Computed values

We ran MACE-MPA-0 (machine-learned potential) on La2CuGa (P4/mmm) and found that its V/N is 26 A^3/atom.

When SeTeZr (P3m1, #156) is calculated with r²SCAN+rVV10, the N(E) within ~0.2 eV of E_F is 0.153 states/eV per atom and the ⟨v_F⟩ is 3.652 10⁵ m/s.

When CuF6FeRb (C2/c, #15) is calculated with PBE+U, the max. atomic spin moment m_s is 4.390 μ_B.

When Sn3STe2 (P-3m1) (+2% uniaxial strain along [0001]) is calculated with PBEsol, the V/N is 29 A^3/atom.

When GeO6Si2 (C222, #21) (+0.8% uniaxial deformation along [001]) is calculated with PET-OMat-S (machine-learned potential), the V/N is 15 A^3/atom.

We ran PBE on tetragonal tungsten disilicide (I4/mmm, #139) (-2.4% uniaxial deformation along [001]) and found that its cell length a is 3.241 angstrom, its c lattice constant is 7.675 angstrom, its density ρ is 9.885 g/cc, its average nearest-neighbor distance is 2.551 angstrom, its minimum first-shell coordination distance d_min of W is 2.565 angstrom and its distance from W to its farthest first-shell neighbor is 2.621 angstrom. In experiments on unstrained WSi2 (I4/mmm), a = 3.211 Å. In experiments on unstrained WSi2 (tetragonal, I4/mmm), the density is 9.87 g/cm³ (theoretical density).

We ran PBEsol on bcc ruthenium and found that its N(E) within ~0.2 eV of E_F is 1.899 states/eV per atom and its ⟨v_F⟩ is 3.775 10⁵ m/s.

We ran PET-MAD-S 1.6 (machine-learned potential) on CuAu-I ordered As2GaIn (-1.5% biaxial strain parallel to (001)) and found that its E_strained − E_unstrained is 3.106 meV/atom and its mean in-plane stress σ_∥ (positive = tensile) is -1.324 GPa.

When L12 Pd3Ti is calculated with SevenNet-l3i5 (machine-learned potential), the ΔE_f is -0.6 eV per atom. Experimentally, Pd3Ti (P63/mmc) has a formation enthalpy of -0.6737 eV/atom (powder, direct synthesis calorimetry).

When SnPbSi2Ge4 (I-4) (+2% biaxial strain in the (001) plane, other dimensions held) is calculated with r2SCAN, the average nearest-neighbor distance is 2.510 angstrom, the minimum first-shell coordination distance d_min of Si is 2.440 angstrom and the distance from Si to its farthest first-shell neighbor is 2.450 angstrom.

When Al2O6SrZr (P4/mmm, #123) (at 3 GPa) is calculated with rigid-ion Morse (force field), the V/N is 10 A^3/atom.

When MoOS (F-43m, #216) ([001], [110] shear strain component = +1.8%) is calculated with PBE (remark: without LO-TO splitting), the highest Γ-point phonon frequency is 387 cm-1.